DFT results

crystal & space group & case & experiment & theory & remark & maximum zone-center phonon frequency (no LO-TO splitting) [1/cm] \\
\hline
RuNi$_2$AgCu$_4$ & R$\bar{3}$m & - & - & SevenNet-0 (machine-learned potential) & without LO-TO splitting & 215 \\
HfPd$_2$In & P4/mmm & under uniaxial strain of -0.75% in the [100] direction & - & PET-OMat-S (machine-learned potential) & without LO-TO splitting & 150 \\
W$_2$Co$_3$Al & P4/mmm & - & - & PET-OMat-S (machine-learned potential) & without LO-TO splitting & 349 \\
MgHg$_2$SSe$_2$ & Cmc2$_1$ & - & - & DFT (r2SCAN) & without LO-TO splitting & 354 \\
Fe$_6$Ga$_2$N & Fm$\bar{3}$m & - & - & hybrid DFT (HSE06) & doubtful; without LO-TO splitting & 395 \\
cubic aluminum arsenide & - & -2% biaxial strain parallel to (001) & unstrained AlAs (zinc blende, F-43m): highest zone-centre phonon 363 cm⁻¹ (Raman) & DFT-PBEsol & without LO-TO splitting & 365 \\
Fe$_8$Rh$_3$Pt$_2$Ni$_3$ & Amm2 & - & - & SevenNet-0 (machine-learned potential) & doubtful: it relaxed to a cell whose proportions differ from the given one's by over 8%; without LO-TO splitting & 304 \\
FeNiCo$_{16}$ & C2/m & - & - & MACE-MPA-0 (machine-learned potential) & without LO-TO splitting & 240 \\